Calculated properties

At the PBE+U level, V7BiO12 (Cm) shows a largest spin moment on one atom of 2.010 μB. At the r2SCAN meta-GGA level, FePb₂TaO₆ (C2/m) shows a largest spin moment on one atom of 4.140 μB. In experiments on FePb2TaO6 (alloy, R3m), the ordered moment is 3.08 μB (for Fe, 10 K, neutron powder diffraction).